First-principles data

Calculations on monoclinic C13H18N2O (P21, no. 4) with r²SCAN+rVV10 yield a volume of 8.5 Å³/atom.

Calculations on monoclinic EuLi2GeSeS3 (Cm, no. 8) with r2SCAN meta-GGA yield a volume of 21.3 Å³/atom.

With r2SCAN meta-GGA, we obtain for trigonal SnBaPoO6 (P312, no. 149) a volume of 16.8 Å³/atom.

Calculations on TaCu2Zn3 (P4/mmm) with r2SCAN meta-GGA yield a volume of 13.5 Å³/atom.

Calculations on orthorhombic NiLa5 (Cmcm, no. 63) with r2SCAN meta-GGA yield a volume of 32.7 Å³/atom.

With r2SCAN meta-GGA, we obtain for Na3FeSn3S8 (R-3m) a volume of 21.9 Å³/atom.

With r²SCAN+rVV10, we obtain for monoclinic AgBaI3 (C2/m, no. 12) a volume of 40.1 Å³/atom.

With r2SCAN meta-GGA, we obtain for monoclinic ZnMg2Ca8 (C2/m, no. 12) a volume of 35.4 Å³/atom.

With r²SCAN+rVV10, we obtain for monoclinic NpNa2K2S4 (C2/m, no. 12) a volume of 28.5 Å³/atom.

With r2SCAN meta-GGA, we obtain for MoCrCo2 (P4/mmm) a volume of 12.3 Å³/atom.

Calculations on monoclinic BiBa4AsI2 (P2/m, no. 10) with r²SCAN+rVV10 yield a volume of 43.7 Å³/atom.

Experimentally, CsB3H8 (Ama2) has a volume of 11.91 Å³/atom (diffraction). With r2SCAN meta-GGA, we obtain for orthorhombic CsB3H8 (caesium octahydrotriborate) (Cmcm, no. 63) a volume of 11.7 Å³/atom.

With r2SCAN meta-GGA, we obtain for orthorhombic CuSrBaSi3 (Fmmm, no. 69) a volume of 24.0 Å³/atom.

With r²SCAN+U, we obtain for cubic PuRb2Br6 (Fm-3m, no. 225) a volume of 36.8 Å³/atom.

With r2SCAN meta-GGA, we obtain for CsSnF5 (P4/mmm) a volume of 21.0 Å³/atom.

With r²SCAN+rVV10, we obtain for tetragonal GaZn2Te4 (I-42m, no. 121) a volume of 29.2 Å³/atom.